DFT results

compound & symmetry & method & remark & volume [A^3/atom] & expt. \\
\hline
cubic lanthanum aluminum oxide & Pm$\bar{3}$m & MACE-MPA-0 (machine-learned potential) & - & 11 & volume = 11.11 Å³/atom (diffraction) \\
Na2Zn2SiSe & P4mm & PBEsol & - & 20 & - \\
Mg$_{6}$P$_{3}$BrCl$_{2}$ & R32 & PBEsol & - & 23 & - \\
AlCoZr$_{6}$Sb & P$\bar{6}$2m & MACE-MPA-0 (machine-learned potential) & doubtful: it relaxed to a cell whose proportions differ from the given one's by over 8% & 21 & - \\
LaPb$_{2}$PO$_{6}$ & Fm$\bar{3}$m & MACE-MPA-0 (machine-learned potential) & - & 14 & - \\
ordered In$_{0.25}$Ga$_{0.75}$Te & I$\bar{4}$2m & PBEsol & - & 27 & - \\
In2GaAs2Sb & P3m1 & PET-OMat-S (machine-learned potential) & - & 30 & - \\
ordered Ti$_{3}$Al$_{0.5}$In$_{0.5}$N & P4/mmm & MACE-MPA-0 (machine-learned potential) & - & 14 & - \\
NiPdCoSi$_{6}$ & Imm2 & MACE-MPA-0 (machine-learned potential) & - & 14 & - \\
SiGe7 & R3 & Tersoff (force field) & - & 21 & - \\
Al$_{2}$AsPO$_{8}$ & I$\bar{4}$ & PBE & - & 16 & - \\
double perovskite MoZnBa$_{2}$O$_{6}$ & - & SevenNet-0 (machine-learned potential) & - & 14 & - \\
fluorite-type cobalt disilicide & - & PBE & - & 13 & volume = 12.87 Å³/atom (diffraction) \\
AgInI2 & I4/mcm & PET-OMAD-S (machine-learned potential) & - & 31 & - \\
NiPt$_{2}$Pd$_{3}$Si$_{2}$Ge & Pm & MACE-MPA-0 (machine-learned potential) & - & 14 & - \\
Al$_{2}$GaP$_{2}$As & Imm2 & r2SCAN & - & 21 & - \\
NbNO & I4$_{1}$md & MACE-MPA-0 (machine-learned potential) & - & 14 & NbNO (P21/c): volume = 10.65 Å³/atom (diffraction) \\
ordered Cd$_{0.75}$Hg$_{0.25}$S & Cm & PBEsol & - & 25 & - \\
3R-WSe2 & R3m & GFN1-xTB (tight binding) & - & 19 & WSe2 (P63/mmc): volume = 20.15 Å³/atom (diffraction) \\
copper sulphate (CuSO$_{4}$) & Cmcm & SevenNet-0 (machine-learned potential) & - & 12 & CuSO4 (Pnma): volume = 11.36 Å³/atom (diffraction) \\
Sr4Al3GaGe4 & P-6m2 & SevenNet-l3i5 (machine-learned potential) & - & 26 & - \\
ordered InP$_{0.6}$As$_{0.2}$Sb$_{0.2}$ & R3m & PBE & - & 29 & - \\
LaSi2NbO8 & I-4m2 & PBEsol & - & 12 & - \\
Cd$_{5}$MgTe$_{5}$Se & Cm & PET-OMat-S (machine-learned potential) & - & 35 & - \\